Simulation summary

Task: estimate the DFT-PBEsol result for the (110) facet of orthorhombic TiVSi4 in F222, #22 (6.1 Å slab) (remark: doubtful: it includes the strain energy of another functional's geometry).
Answer: specific surface energy 2.60 J m⁻²

Q: What does DFT-PBE give for a P_S center (site 4 of 4) in monoclinic CdZn2S2Se in Cm, #8 (12.5% P-doped)?
A: The calculated maximum bandgap in the neighbourhood of the Fermi energy is 0.960 eV and the calculated gap between the highest occupied and lowest unoccupied levels is 0.000 eV.

Q: What does MACE-MPA-0 (machine-learned potential) give for IrNi2Pt2Al5 in Cm?
A: The heat of formation is -0.77 eV atom⁻¹.

Task: estimate the SevenNet-l3i5 (machine-learned potential) result for tetragonal MnCoAl2 in P4/mmm, #123.
Answer: average volume per atom 12.3 Å³ per atom

Q: What does DFT-PBE give for the (100) facet of ε-AuSn2 (6.9 Å slab)?
A: The density of electronic states g(E) within roughly 0.2 eV on either side of the Fermi level is 0.477 states/eV per atom.

Q: What does DFT-PBEsol give for the (100) facet of tetragonal LaSi2NbO8 in I-4m2, #119 (10.3 Å slab)?
A: The VBM depth below vacuum is 6.96 eV.

Q: What does DFT-HSE06 give for the (110) facet of zinc-blende HgTe (6.9 Å slab)?
A: The calculated bandgap is 1.42 eV.
Experiment gives bulk HgTe (zincblende, F-43m) a band gap of 0.0 eV (298 K, zero-gap, direct).

Q: What does HSE06@PBE give for the (100) facet of tetragonal Cd2MgSe3 in I-4m2, #119 (10.7 Å slab)?
A: The electron affinity is 3.94 eV.

Q: What does rev-vdW-DF2 give for a neutral Te_Se center (site 1 of 2) in trigonal Mo2SSe2Te in P3m1, #156 (calculated in a cell of 24 atoms)?
A: The average outward displacement of the defect's nearest neighbors is 0.045 angstrom and the maximum change in position of a host atom is 0.047 angstrom.

Task: estimate the DFT-r2SCAN result for silver subfluoride (Ag2F).
Answer: density of electronic states g(E) within roughly 0.4 eV on either side of the Fermi level 0.111 states/eV per atom

Task: estimate the DFT-PBE result for the (010) facet of monoclinic CoFe in P2_1/m, #11 (4.0 Å slab).
Answer: specific surface energy 2.26 J m⁻²

Q: What does MACE-MPA-0 (machine-learned potential) give for rhombohedral TiIrO3 in R3c, #161?
A: The average volume per atom is 10.6 Å³ per atom.

Task: estimate the PBEsol+D3 result for a Bi_Zn center (site 2 of 4) in rhombohedral Zn3S2Se in R3, #146 (site fraction 1/12).
Answer: total magnetization of the cell 0.966 Bohr magnetons and highest spin magnetic moment among all atomic sites 0.461 Bohr magnetons

Q: What does DFT-PBE give for PbFCl-type SrFCl?
A: The average volume per atom is 20.4 Å³ per atom.
In experiments on it, the volume is 19.74 Å³/atom (diffraction).

Q: What does DFT-r2SCAN give for NiFe in Fmmm?
A: The density of electronic states g(E) within roughly 0.4 eV on either side of the Fermi level is 0.722 states/eV per atom, the spin polarisation in the vicinity of the Fermi level is -62.99 % and the highest spin magnetic moment among all atomic sites is 2.929 Bohr magnetons.
As measured, Fe0.5Ni0.5 (alloy, Fm-3m) has an ordered moment of 2.54 μB (single crystal, for Fe, 300 K, disordered, neutron scattering).

Task: estimate the DFT-PBE result for tetragonal ordered Sn0.5Ge0.5O2 in I4_1/a, #88.
Answer: a 4.866 angstrom, c 10.96 angstrom, theoretical density 6.533 g/cm³, mean NN distance 1.853 angstrom and mean bond length at the Ge site for 4-fold coordination 1.803 angstrom

Q: What does PBE+D3 give for a neutral V_Sb center in monoclinic BiSbN2F2 in C2/c, #15 (calculated in a cell of 24 atoms)?
A: The calculated maximum bandgap in the neighbourhood of the Fermi energy is 1.962 eV and the calculated gap between the highest occupied and lowest unoccupied levels is 0.000 eV.

Q: What does DFT-PBEsol give for a neutral W_Mo center in orthorhombic ordered W0.5Mo0.5Se2 in Pmmn, #59 (calculated in a cell of 24 atoms)?
A: The calculated maximum bandgap in the neighbourhood of the Fermi energy is 0.877 eV and the calculated gap between the highest occupied and lowest unoccupied levels is 0.877 eV.
Measurements on W0.5Mo0.5Se2 (monolayer, P63/mmc) find an optical gap of 1.57 eV (monolayer, 300 K, photoluminescence).

Task: estimate the MACE-MPA-0 (machine-learned potential) result for cubic MgSn3Se4 in Pm-3m, #221.
Answer: polycrystalline shear modulus in the Voigt-Reuss-Hill approximation 19.74 GPa, E_VRH 52.03 GPa, ω_max(Γ) of the simulation cell 96.64 cm^-1, ν (Hill average) 0.318, longitudinal sound velocity vl (polycrystalline) 3.659 km/s and isotropic aggregate VS 1.892 km/s

Task: estimate the DFT-r2SCAN result for the (111) surface of Mo in Im-3m (6.3 Å film).
Answer: calculated bandgap 0.00 eV
In the lab, bulk Mo (Im-3m) shows a band gap of 0 eV (a metal, no gap).

Task: estimate the r²SCAN+D3(BJ) result for rhombohedral InGaNAs in R3m, #160 (remark: doubtful: it includes the strain energy of another functional's geometry).
Answer: heat of formation 0.13 eV atom⁻¹

Task: estimate the PET-OMAD-S+D3(BJ) (machine-learned potential) result for monoclinic Al5InP6 in Cm, #8.
Answer: heat of formation -0.45 eV atom⁻¹

Task: estimate the DFT-PBE result for a 2D form of ordered SnSe0.5S1.5.
Answer: VBM depth below vacuum 6.51 eV

Task: estimate the r²SCAN+rVV10 result for the (001) facet of tetragonal Zr2N in P4_2/mnm, #136 (4.9 Å slab) (remark: doubtful: it includes the strain energy of another functional's geometry).
Answer: specific surface energy 2.54 J m⁻²

Q: What does RPBE give for the (100) surface of Ti2Mo2CN in I-4m2 (6.4 Å film)?
A: The density of electronic states g(E) within roughly 0.2 eV on either side of the Fermi level is 0.835 states/eV per atom.

Task: estimate the DFT-r2SCAN result for Zr10AlGaSn6 in P-31m.
Answer: a 8.703 angstrom and c 5.896 angstrom

Task: estimate the DFT-PBE result for the (110) facet of zinc-blende BP (19.2 Å slab).
Answer: VBM depth below vacuum 5.47 eV

Task: estimate the SevenNet-l3i5 (machine-learned potential) result for Mg5Zn3 in Amm2.
Answer: average volume per atom 19.3 Å³ per atom

Q: What does DFT-PBEsol give for a (110) surface slab of BN (thickness ~8 Å, Al replacing the outermost B atoms)?
A: The VBM depth below vacuum is 2.84 eV.

Q: What does DFT-PBE give for a neutral Se_Sn center in trigonal TaSnSe4 in P-3m1, #164 (24-atom cell, μi = μi(pure element)) (remark: doubtful: it includes the strain energy of another functional's geometry)?
A: The formation enthalpy is 1.04 eV.

Task: estimate the DFT-PBEsol result for monoclinic DyNbO4 in P2/c, #13.
Answer: mean bond length at the Nb site for 6-fold coordination 2.022 angstrom

Q: What does PET-OMat-S (machine-learned potential) give for the (001) facet of monoclinic ordered Sc0.6Ga0.4N in C2/m, #12 (19.7 Å slab)?
A: The specific surface energy is 1.70 J m⁻².